First-principles data

[BLYP] GeSi2 (C2/c), (001) surface, hydrogen-terminated film, 12.9 Å thick: ionization energy = 4.33 eV
[DFT-PBEsol] low cristobalite (SiO2), (001) surface, thickness t = 8.8 Å: ionization energy = 8.07 eV; vs experiment: SiO2 (amorphous): ionisation energy 9.4 eV
[optB86b-vdW] InSe (R3m), sheet, 3 layers: ionization energy = 5.62 eV
[DFT-PBE] Li2TaNbO6 (Amm2), (010) surface, 10.0 Å film: ionization energy = 7.52 eV
[PBE+D3(BJ)] 3C-SiC (F-43m), (110) surface, hydrogen-terminated film, 7.7 Å thick: ionization energy = 5.13 eV
[DFT (LDA)] GaS (P-6m2), sheet, 1 layer: ionization energy = 6.26 eV; vs experiment: GaS (P63/mmc): ionisation energy 6.5 eV (ultraviolet photoemission in ultrahigh vacuum)
[PBE0@PBE] alpha-GeTe (R3m), (11-20) surface, 10.6 Å film: ionization energy = 5.44 eV
[DFT (LDA)] WS2 (P63/mmc), sheet, 1 layer: ionization energy = 5.90 eV; vs experiment: WS2 (R3m): ionisation energy 5.74 eV (film, 1 layer)
[PBE+D3] In2SeS (P6_3mc), 2D sheet, 3 monolayers (remark: doubtful): ionization energy = 5.44 eV
[DFT (LDA)] orthorhombic SnSe (Pnma), 2D sheet, 1 ML: ionization energy = 4.64 eV; vs experiment: SnSe (orthorhombic (GeS-type, Pnma)): ionisation energy 4.92 eV ((100) face, XPS secondary cut-off)
[DFT-PBEsol] BiSb3TeSe5, 2D sheet: ionization energy = 5.45 eV
[DFT-PBE] KCl, (110) film, about 11 Å thick, with Rb for the outermost K: ionization energy = 5.53 eV